First-principles data

| Formula | Symmetry | System | Functional | Remark | Top optical phonon [cm-1] | experiment |
|---|---|---|---|---|---|---|
| PtTe | #166 | - | r2SCAN+D3(BJ) | without LO-TO splitting | 178 | PtTe (R-3m): highest zone-centre phonon = 185.1 cm⁻¹ (film, Raman) |
| Ta3In | #123 | (100) plane strained biaxially by -2.4% | rev-vdW-DF2 | without LO-TO splitting | 184 | - |
| MgCd2Zn3S6 | #156 | - | PET-MAD-S 1.6 (machine-learned potential) | without LO-TO splitting | 398 | - |
| 3R-TaS2 | #160 | (0001) plane strained biaxially by +2% | rVV10 | without LO-TO splitting | 379 | unstrained TaS2 (2H, P63/mmc): highest zone-centre phonon = 404 cm⁻¹ (single crystal, 300 K, Raman spectroscopy) |
| Zr3Nb3N4 | #155 | - | PET-OMAD-S (machine-learned potential) | without LO-TO splitting | 611 | - |
| BaSrCu2S2F2 | #99 | +3.6% shear, axes [110] and [001] | r2SCAN+D4 | without LO-TO splitting | 315 | - |
| Ga3AlN3As | #6 | fixed In3AlN3As cell | GGA-PBEsol | without LO-TO splitting | 621 | - |
| YSbSe4 | #2 | 0.5 GPa | HSE06+D3(BJ) | without LO-TO splitting | 290 | - |
| LaNi5Al2 | #139 | - | PET-OMat-S (machine-learned potential) | without LO-TO splitting | 375 | - |
| LuGaO3 | #167 | - | r²SCAN | without LO-TO splitting | 731 | - |
| wurtzite ZnO | P63mc | -2.4% biaxial strain in the (10-10) plane | GGA-PBEsol | without LO-TO splitting | 537 | ZnO (P63mc): highest zone-centre phonon = 552 cm⁻¹ (the silent B1 mode, at 10 K, by inelastic neutron scattering, on a single crystal) |
| La4In2O | #139 | - | HSE03 | without LO-TO splitting | 331 | - |
| Zn4SSeTe2 | #160 | - | r²SCAN | without LO-TO splitting | 306 | - |
| Au2AgZn | #123 | - | HISS | without LO-TO splitting | 169 | - |
| SnGeSi2O8 | P2/m | - | PET-OMAD-S+D3(BJ) (machine-learned potential) | without LO-TO splitting | 911 | - |
| HfTaIr4Zn2 | #123 | - | GGA-PBEsol | without LO-TO splitting | 212 | - |
| Y2In2GaN5 | R-3m | on the lattice of Sc2In2GaN5 | r²SCAN | without LO-TO splitting | 686 | - |
| Li2MoOF5 | #8 | - | GGA-PBEsol | without LO-TO splitting | 961 | - |
| HfSnSSe3 | #8 | - | r2SCAN+D3(BJ) | without LO-TO splitting | 300 | - |
| tetragonal Cu3AsS4 | - | uniaxial strain ∥ [100]: +3%, transverse dimensions constant | r²SCAN | without LO-TO splitting | 312 | - |
| KAu2PSe4 | #23 | - | HSE | without LO-TO splitting | 439 | - |
| V6NiPt | #200 | - | HSE | without LO-TO splitting | 294 | - |
| MgSc3O | #221 | - | SevenNet-l3i5 (machine-learned potential) | without LO-TO splitting | 303 | - |
| Ga4BAs5 | #119 | - | r²SCAN | without LO-TO splitting | 576 | - |